DFT results

Formula, Symmetry, System, Theory, Remark, Calculated energy band gap [eV], observed
intermetallic Ir4Sn7Pb, "P-43m, no. 215", -, HSE, -, 0.00, -
CsRbHOI, Cm, -, r²SCAN, "doubtful: the cells may differ in a second way, such as a distortion that only some of them made, so their differences needn't come from the stated change", 3.71, -
In2Al2P3As, Amm2, -, HSE, -, 2.06, -
PtZrHfTe5S, "Cm, no. 8", -, HSE, -, 0.45, -
CdZn3SeS2Te, Cm, -, r2SCANh, -, 1.37, -
RbSbO2, "C2/c, no. 15", -, MGGAC, -, 2.82, -
Cu2Ge, P-62m, -, HSE, -, 0.00, -
gallium aluminum nitride (GaAl3N4), "R3m, no. 160", -, PBE0-1/3, -, 5.55, "Al0.75Ga0.25N (alloy, wurtzite, P63mc): band gap = 5.25 eV (film, 300 K, deep-UV photoluminescence)"
Gd3ScN, Pm-3m, -, sX-LDA, -, 0.00, -
Pt3Ni2Au, P4/mmm, at 10 GPa, PBEsol+SOC, -, 0.00, -
AuNCO, P21/m, on the lattice of AgNCO, DSH, -, 4.73, -
intermetallic V5In, "Cmmm, no. 65", -, HSE, -, 0.00, -
titanium tantalum carbide (TiTa5C3), "R3, no. 146", -, HSE, -, 0.00, -
intermetallic NbVMo, "P3m1, no. 156", -, HSE, -, 0.00, -
lanthanum silver mercury silicide (LaAg2HgSi), "I4mm, no. 107", -, GGA-PBEsol, -, 0.00, -
Sr2N2F, C2/c, -, DFT-LDA, -, 0.00, -
Sn2CN4, "Aea2, no. 41", -1.2% uniaxial strain along [001], MGGAC, -, 2.60, -
intermetallic LiZrRhSn, "F-43m, no. 216", -0.75% biaxial strain in the (001) plane, MVS, -, 1.41, -
Cd2Cs2SPo2, "C2/m, no. 12", +3% uniaxial strain along [001], r2SCAN+SOC, -, 0.91, -
Ca6STeSe4, "C2/m, no. 12", -, HSE, -, 2.83, -
intermetallic Rh2Ni3, "I4/mmm, no. 139", -, r²SCAN, -, 0.00, -
intermetallic ZrPd2Sn, "P63/mmc, no. 194", -, r2SCAN+rVV10, -, 0.00, -
lutetium scandium oxide (LuSc3O6), "R3, no. 146", -, DD-r2SCANH, -, 7.17, -
InAgGeTe3S, "P1, no. 1", -, evGW0@r2SCAN, -, 1.57, -
cadmium zinc tungsten oxide (CdZn3W4O16), "P2, no. 3", -, HSE, -, 4.38, -
TlGa3Al2P6, P3m1, -, rSCAN, doubtful: the cell isn't fully relaxed, 0.90, -
Mg2ScPd3, P4/mmm, "+3% uniaxial strain along [110], other dimensions held", HSE, -, 0.00, -
intermetallic VPd2Cu, "P4/mmm, no. 123", -, mBEEF, -, 0.00, -
CuBTeSe, "Cc, no. 9", -, PBEsol+U, -, 1.41, -
CdNa2Cl2Br2, "I4/mmm, no. 139", -, PBE0, -, 4.53, -
GeSiN2O, "Cm, no. 8", "+1.5% biaxial strain in the (001) plane, other dimensions held", PBE0, -, 5.90, -
yttrium nitride (Y2N), "R-3m, no. 166", -, MVS, -, 0.00, -